Computed values

Compound  Space group  Functional  Volume per atom [Å³/atom]  measured
Ca2AgCu2  C2/c  PET-MAD-S 1.6 (machine-learned potential)  20.9  -
Cu2Fe2Co2Sn3Ge  Pmm2  PET-OMat-S (machine-learned potential)  15.1  -
Ba4 Ge3 Si5  R3  hybrid DFT (HSE06)  26.1  -
Ag6 Ga1 Pt1  P4/mmm  PET-MAD-S 1.6 (machine-learned potential)  16.9  -
TiGa2  I41/amd  PET-MAD-S 1.6 (machine-learned potential)  15.4  -
PbSi4O9  P-6c2  DFT (PBEsol)  12.0  -
B4 Y1 Zr1  P6/mmm  PET-MAD-S 1.6 (machine-learned potential)  11.2  -
Ni2 V1 Zn1  P4/mmm  DFT (PBEsol)  11.5  -
Ru1 Ta8  I4/mmm  PET-OMat-S (machine-learned potential)  17.7  -
Mo1 Rb3 Se4  I4̄3m  DFT (r2SCAN)  35.6  -
galena (lead sulfide)  Fm3̄m  AM05  25.8  volume = 25.91 Å³/atom (150 K, diffraction)
FePdP  P4/nmm  DFT (r2SCAN)  12.7  -
C2 Cu1 U1  P4/nmm  DFT (PBEsol)  11.1  -
Cl1 Eu1 F1  P4/nmm  PET-OMat-S (machine-learned potential)  19.9  -
TiAu2Al  P4/mmm  DFT (r2SCAN)  16.5  -
Pt1 Si1 Sr1  P4/nmm  DFT (r2SCAN)  25.0  -